## Rh3Co13 [P-6m2], Mn substituting for Rh (site 1 of 2), 1 in 9
r²SCAN+rVV10 results
remark: doubtful: it includes the strain energy of another functional's geometry
energy of substitution: -0.06 eV

## Mg$_{3}$Se$_{2}$Te [Cc], Se-site As (site 1 of 2), 1 in every 16 substituted
vdW-DF-cx results
calculated widest band gap in the vicinity of the Fermi level: 1.714 eV
calculated occupied-unoccupied gap: 0.126 eV

## marrite (AgPbAsS$_{3}$), (001) facet, 3.6 Å thick film
r²SCAN results
surface formation energy: 0.22 J/m^2

## Ba3Y2O6 [I4/mmm], (101) surface, 8.5 Å film
GGA-PBEsol results
calculated E$_{gap}$: 2.81 eV

## Na$_{2}$ZnTiSSe$_{3}$ [Cm]
r²SCAN results
remark: doubtful
electron band mass: 0.89 m_0

## (001)-oriented MoSi$_{2}$ surface [Pnma], 12.5 Å thick film
r²SCAN results
calculated E$_{gap}$: 0.00 eV

## HfS$_{2}$ [Fd$\bar{3}$m]
GGA-PBEsol results
calculated E$_{gap}$: 0.40 eV
experiment: HfS2 (P-3m1): band gap = 1.7 eV

## ordered Sn$_{0.6}$Si$_{0.4}$ [Imma], neutral vacancy on the Si sublattice (site 2 of 2), 30-atom simulation cell, Sn-rich chemical potentials
GGA-PBEsol results
formation energy: 1.86 eV

## ordered Hf$_{0.75}$Zr$_{0.25}$IrNi [Cm]
HSE results
volume: 15.6 A^3/atom

## MgLa$_{2}$Ir$_{3}$Ga$_{4}$ [P$\bar{4}$m2]
OFR2 results
calculated E$_{gap}$: 0.00 eV

## (110)-oriented Sc$_{2}$NiGa surface [P4/mmm], 6.8 Å thick film
PET-OMat-S (machine-learned potential) results
surface formation energy: 1.22 J/m^2

## Y2AgSn [P4/mmm]
PET-MAD-S 1.6 (machine-learned potential) results
bulk modulus: 61 GPa

## ScZr$_{3}$Cu$_{4}$ [P4/mmm]
SevenNet-0 (machine-learned potential) results
shear modulus (VRH average): 17.45 GPa
Young's modulus (Voigt–Reuss–Hill average): 49.75 GPa
second-order elastic constant C$_{11}$: 119.8 GPa
second-order elastic constant C$_{12}$: 106.5 GPa
second-order elastic constant C$_{13}$: 106.8 GPa
second-order elastic constant C$_{33}$: 120.9 GPa

## Sc$_{2}$BiSbTe$_{6}$ [P1], Te-site As (site 4 of 6), 1 in every 18 substituted
TM results
remark: doubtful: the moment doesn't fit the electron count, so bands are partly filled on this k-mesh
cell spin magnetic moment: 0.778 Bohr magnetons
largest atomic spin magnetic moment: 0.225 Bohr magnetons

## NaAlSe2 [I-42d], (110) surface, 7.0 Å film
HSE results
calculated E$_{gap}$: 3.49 eV

## (10$\bar{1}$0)-oriented UPtSn surface [P$\bar{6}$2m], 6.3 Å thick film
GGA-PBEsol results
average DOS within approximately ±0.2 eV of the Fermi level: 2.512 states/eV per atom
spin polarisation in the vicinity of the Fermi level: 71.93 %

## SrGeOSe$_{2}$ [P2$_{1}$2$_{1}$2$_{1}$]
DFT-LDA results
remark: doubtful: it includes the strain energy of another functional's geometry
E$_{form}$: -1.52 eV per atom

## ordered SrBa$_{1.5}$Ca$_{0.5}$NSb [Fmmm]
GGA-PBEsol results
bulk modulus: 47 GPa

## (100)-oriented SrPd$_{2}$Sb surface [Pnma], 11.6 Å thick film
r²SCAN results
surface formation energy: 0.99 J/m^2

## omega-Ti, substitutional Sc atom (14-fold site), 1 in every 36 substituted
r²SCAN+D3(BJ) results
average DOS within approximately ±0.4 eV of the Fermi level: 0.963 states/eV per atom

## CrMnRu$_{2}$ [C2/m]
GGA-PBEsol results
total magnetic moment per atom: 1.20 μ_B/atom

## ordered LuSe$_{0.75}$S$_{0.25}$ [Pm$\bar{3}$m]
HSE results
volume: 21.5 A^3/atom

## ordered ScTa$_{0.5}$Nb$_{0.5}$O$_{4}$ [C2]
HSE results
a-axis lattice constant: 6.768 Å
b: 10.60 Å
c lattice constant: 4.923 Å

## Rb$_{2}$FeSe$_{2}$O$_{6}$ [R$\bar{3}$m], neutral Fe antisite on the Se site, 44-site supercell
r²SCAN results
average nearest-neighbor outward relaxation at the defect site: 0.233 Å
maximum atomic displacement in the host lattice: 0.289 Å